PBE run on CdZnSSe (#156), Al substituting for Zn (Al_{Zn}) (site 3 of 3), substituted fraction x = 1/9 (remark: doubtful: it includes the strain energy of another functional's geometry) finished: substitution energy E_sub = 0.5 eV
rSCAN run on fluorite-type cobalt disilicide finished: mean density of states in a window of roughly ±0.4 eV centred on EF = 0.329 states/eV per atom
PBEsol run on 2H-SiC (P63mc), (10-10) surface, 13.3 Å film, hydrogen-capped finished: electron affinity (EA) = 2.5 eV
r2SCAN+D3(BJ) run on In2TeSe (Cm) finished: average interlayer distance d = 8.718 Å
PBE run on InGaAlN3 (#156) (remark: doubtful) finished: static k value = 12
PBE run on PtGa, thin film exposing the (001) face, roughly 8 angstroms thick finished: WF = 4.7 eV
PBE run on WVGe4 (F222) finished: unit-cell parameter a = 4.836 Å, lattice parameter b = 8.725 Å, c = 8.740 Å, theoretical density = 9.462 g/cm3, mean nearest-neighbor separation = 2.588 Å, mean W–neighbor distance (10 nearest neighbors) = 2.760 Å
r2SCAN+D3(BJ) run on H4SnN2F2 (C2/m), sheet, 1 layer finished: IP = 6.3 eV
r2SCAN+SOC run on TaTiSi2(010) slab (#26), film thickness 5.0 Å finished: density of states at the Fermi level = 0.942 states/eV per atom
optB88-vdW run on ordered Ta0.5Nb0.5(010) slab (#65), film thickness 18.5 Å (remark: doubtful: it includes the strain energy of another functional's geometry) finished: surface formation energy = 2.4 J/m²
PBE run on Sn2GeSi3N8 (#6), neutral vacant Sn site (Va_{Sn}) (site 2 of 2), supercell of 28 atoms finished: net spin magnetisation per cell = 4 μ_B, largest atomic spin magnetic moment = 0.550 μ_B
LDA run on ordered Cd0.5Zn0.5Sb2(110) slab (#22), film thickness 4.6 Å finished: electron affinity (EA) = 4.0 eV
r²SCAN run on zinc-blende cadmium selenide(110) slab, film thickness 4.3 Å finished: mean nearest-neighbor separation = 2.580 Å, height difference between the highest and lowest nuclei in the film = 2.599 Å, smallest interatomic separation = 2.580 Å
PBE0+D3(BJ)-ATM run on NbVO5(010) slab (#8), film thickness 3.7 Å finished: calculated direct band gap = 4.653 eV
LDA run on InGaAlSb3(010) slab (#44), film thickness 6.7 Å (remark: doubtful) finished: WF = 4.7 eV
PBE run on ordered Hf0.5Zr0.5N (#123) finished: cell volume per atom = 12 Å^3/atom
PBEsol run on ordered Al0.5Ga0.5P (#115), N substituting for P (N_{P}), substituted fraction x = 1/16 finished: unit-cell parameter a = 3.811 Å, c = 5.382 Å, average distance from the dopant site to its 4 nearest neighbors = 2.009 Å, ΔV/V (per-atom volumes) = -3.713 %
LDA run on Hf4Zr2C3N3 (#8), neutral vacant Hf site (Va_{Hf}) (next to 3 C and 3 N), supercell of 24 atoms finished: mean density of states in a window of roughly ±0.4 eV centred on EF = 0.164 states/eV per atom
PBEsol run on SnSi2C3 (#36) (remark: doubtful) finished: electron effective mass = 0.33 m_0
r2SCANh run on Rb4AgFeF8 (#12), neutral vacant Rb site (Va_{Rb}) (site 1 of 2), supercell of 28 atoms (remark: not the ground state; doubtful: the moment doesn't fit the electron count, so bands are partly filled on this k-mesh) finished: calculated largest spacing between adjacent energy levels near the Fermi level = 0.746 eV, calculated highest occupied to lowest unoccupied eigenvalue gap = 0.000 eV, net spin magnetisation per cell = 10 μ_B, largest atomic spin magnetic moment = 4.035 μ_B
SevenNet-0 (machine-learned potential) run on SrBaPbF6 (#156) finished: bulk modulus B = 62 GPa
MACE-MPA-0 (machine-learned potential) run on LuTiN2 (#123) finished: enthalpy of formation = -1.7 eV per atom
HSE06 run on ordered HgS0.5Se0.5(10-10) slab (#186), film thickness 3.8 Å finished: calculated band-gap energy = 1.3 eV
PBE+D3(BJ) run on TaMoS4 (#187), As substituting for S (As_{S}) (next to 3 Ta), x_As = 6.25% finished: unit-cell parameter a = 3.219 Å, c = 12.10 Å, average distance from the dopant site to its 3 nearest neighbors = 2.639 Å, ΔV/V (per-atom volumes) = 0.361 %
PBE+D3(BJ) run on ordered In0.75Ga0.25Se (#8), two-dimensional crystal, 2-layer-thick film (remark: doubtful) finished: electron affinity (EA) = 4.7 eV
PBEsol run on Li6CdTl5 (P3m1), Zn substituting for Tl (site 5 of 5), 1 in 15 finished: substitution energy E_sub = 0.4 eV
HSE06@PBE run on Mg2ZnCl6 (C2/m), sheet, 2 layers finished: calculated band-gap energy = 6.4 eV
r2SCAN+rVV10 run on hcp Y (P63/mmc), (10-10) surface, 12.5 Å film finished: WF = 3.5 eV; vs measured: Y (hcp, P63/mmc): work function 3.1 eV (polycrystal)
HSE06@PBE run on lonsdaleite (C) (P63/mmc), (0001) surface, 8.3 Å film, hydrogen-capped finished: calculated band-gap energy = 3.2 eV; vs measured: bulk C (phase not stated): band gap 5.48 eV (0 K, indirect)
HSEsol run on ScPdSb (#44), (110) biaxial strain ε∥ = +0.75%, ordered-cell indexing finished: calculated largest spacing between adjacent energy levels near the Fermi level = 0.430 eV, calculated highest occupied to lowest unoccupied eigenvalue gap = 0.430 eV; vs measured: unstrained ScPdSb (F-43m): band gap 0.23 eV
PBEsol run on InGa5As6(10-10) slab (#157), film thickness 6.1 Å finished: electron affinity (EA) = 4.5 eV
PBE run on Ta3W4Mo (#25) finished: mean density of states in a window of roughly ±0.4 eV centred on EF = 0.766 states/eV per atom